Computed values

C₈CaTa₈ (Cmmm, no. 65) by r2SCAN → density 11.21 g/cm³, energy above competing phases 145 meV/atom, cohesive energy 7.96 eV/atom, states at Fermi level 0.32 per eV per atom
N₂O₅Ta₂Y₂ (I4₁22, no. 98) by r2SCAN → volume 12.7 Å³/atom
OsRuTe₄ (P2/m, no. 10) by r2SCAN+rVV10 → shear modulus 82 GPa, Young's modulus 202 GPa
Cs₂HfO₄ (C2/c, no. 15) by HSEsol → calculated band gap 5.41 eV
B₂CdO₄ (P6₃, no. 173) by r2SCAN → shear modulus 96 GPa, Young's modulus 247 GPa
(110)-oriented HfO₆SiSr₂ surface (Fm3̄m, no. 225) by r2SCAN → surface energy 1.68 J/m2
Bi₂O₅S (P1, no. 1) by r2SCAN → net moment 0.00 μB/atom
Bi₁₂FO₂₇PdTa₃ (P1, no. 1) by HSE06 → net moment 0.00 μB/atom
Al₃O₁₂Sm₃V₂ (Ia3̄d, no. 230) by a learned potential, on a structure that the potential relaxed and DFT didn't → volume by a learned potential, on a structure that it relaxed and DFT didn't 11.60 Å³ per atom, formation energy by a learned potential, on a structure that it relaxed and DFT didn't -3.428 eV per atom, energy above rivals by a learned potential, on a structure that it relaxed and DFT didn't 2 meV per atom
Cu₄S₃Tl (P4/mmm, no. 123) by r2SCAN → energy of formation -0.31 eV/atom
MgAuScO3 (R3m) by r2SCAN for the defects, against the other code's G0W0 band edges → p-type doping limit above G0W0's valence-band top -0.45 eV, n-type doping limit below G0W0's conduction-band bottom 2.75 eV
Ti2CO (I41/amd) by r2SCAN → density 5.16 g/cm³, cohesive energy 6.89 eV/atom, states at Fermi level 0.375 per eV per atom
Ag₃F₆Sr (Cmmm, no. 65) by HSE06 → calculated band gap 1.43 eV
Ni5Pd3 (P4/mmm) by r2SCAN → elongation of the equilibrium shape 1, flatness of the equilibrium shape 1.11, mean surface energy of the equilibrium shape 1.74 J/m², formation energy of a 5 nm particle 0.209 eV per atom, sphericity of the equilibrium shape 0.93
Tl4GeS3 (P21/m) by HSE06 → calculated band gap 0.94 eV
Co₈Ge₈Li₃Ti₃V₅ (R3m, no. 160) by r2SCAN → shear modulus 101 GPa, Young's modulus 254 GPa
O₂PbZr₃ (P6₃/mmc, no. 194) by r2SCAN → bulk modulus 143 GPa
(121)-oriented AgS₁₆Sc₃₁Se₃₂ surface (P1̄, no. 2) by r2SCAN → surface energy 0.51 J/m2
Ba4PdPt3Si4 (P-6m2) by r2SCAN → net moment 0.00 μB/atom
SmOs2Si2 (I4/mmm) by r2SCAN → shear modulus 94 GPa, Young's modulus 238 GPa
B2 AlCo by r2SCAN, from the Fermi surface → mean plasma frequency 4.24 eV
CaGeO3 (I41/a) by r2SCAN → shear modulus 67 GPa, Young's modulus 172 GPa; vs measured: CaGeO3 (Pnma): shear modulus = 109.5 GPa (ultrasonic interferometry with synchrotron X-rays)
Ir₄O₁₈PbSr₅ (P1, no. 1) by r2SCAN → largest atomic moment 0.96 μB, magnetisation 0.00 T, lead of parallel spins over the best other order -100 meV per magnetic atom
Ba₂N₃ScZr₂ (P4/nmm, no. 129) by r2SCAN → density 4.18 g/cm³, energy above competing phases 209 meV/atom, cohesive energy 5.56 eV/atom, states at Fermi level 0.49 per eV per atom